Calculations on NaCl-type SrTe with r2SCAN yield a calculated minimum direct band gap of 2.919 eV. Measurements on it find a smallest direct gap of 3.6 eV (optical spectroscopy).

With PBE+D3(BJ), we obtain for a two-dimensional crystal of triclinic ReSSe (No. 2) (1 ML) a calculated minimum direct band gap of 1.375 eV. In experiments on bulk ReSSe (alloy, P-1), the optical gap is 1.39 eV (exciton peak in optical absorption).

With HSE03, we obtain for rhombohedral InSe (No. 160) a calculated minimum direct band gap of 0.891 eV. Experiment gives it a smallest direct gap of 1.35 eV (rhombohedral).

Calculations on a (001)-oriented surface of tetragonal AlLiO2 (No. 92) (film 7.8 angstroms in thickness) with HSE06@PBE yield a calculated minimum direct band gap of 5.461 eV.

Calculations on rhombohedral SSb2Te2 (No. 160) with HSE06@PBE yield a calculated minimum direct band gap of 0.645 eV.

Calculations on the (11-20) surface of In5PAs3Sb (R3m) (4.3 Å film) with PBEsol yield a calculated minimum direct band gap of 1.619 eV.

Calculations on a (100)-oriented surface of tetragonal O2Zr (film 9.0 angstroms in thickness) with HSE06@PBE yield a calculated minimum direct band gap of 4.931 eV. Experiment gives O2Zr (tetragonal, P42/nmc) a smallest direct gap of 5.87 eV (film, nanostructure, 5 nm layers in Al2O3 nanolaminate, Al2O3 absorption subtracted, optical transmission and reflection).

With HSE06@PBE, we obtain for a (11-20)-oriented surface of w-BN (film 3.8 angstroms in thickness) a calculated minimum direct band gap of 4.164 eV. In the lab, BN (hexagonal (layered), P63/mmc) shows a smallest direct gap of 6.42 eV (film, 300 K, photocurrent excitation spectroscopy).

With PBE, we obtain for rock salt PbSe a calculated minimum direct band gap of 0.212 eV. As measured, it has a smallest direct gap of 0.29 eV (rocksalt, 300 K, direct).

Calculations on monoclinic CdCl4Mg (No. 12) with GLLB-SC yield a calculated minimum direct band gap of 6.562 eV.

With HSE06@PBE, we obtain for a (11-20)-oriented surface of trigonal MgSe2Zn (No. 156) (film 6.2 angstroms in thickness) a calculated minimum direct band gap of 3.268 eV.

Calculations on a (100)-oriented surface of orthorhombic O4SiTi (No. 65) (film 9.4 angstroms in thickness) with LDA yield a calculated minimum direct band gap of 0.631 eV.

With rev-vdW-DF2, we obtain for monoclinic HfPtS2Se2 (No. 6) a calculated minimum direct band gap of 0.672 eV.

With HSE06@PBE, we obtain for a (110)-oriented surface of α-ClCs (film 5.7 angstroms in thickness) a calculated minimum direct band gap of 5.598 eV. Experimentally, bulk ClCs (Pm-3m) has a band gap of 8.2 eV.

Calculations on the (010) surface of TiO2 (Pnma) (5.7 Å film) with HSE06 yield a calculated minimum direct band gap of 5.024 eV. Measurements on bulk TiO2 (anatase, I41/amd) find a smallest direct gap of 3.98 eV (experiment quoted from earlier work).

With PBEsol, we obtain for a two-dimensional crystal of rhombohedral BiSbSe2Te (No. 160) (1 ML) a calculated minimum direct band gap of 1.173 eV. Experimentally, bulk BiSbSe2Te (tetradymite solid solution, R-3m) has a band gap of 0.3 eV (77 K, scanning tunneling spectroscopy).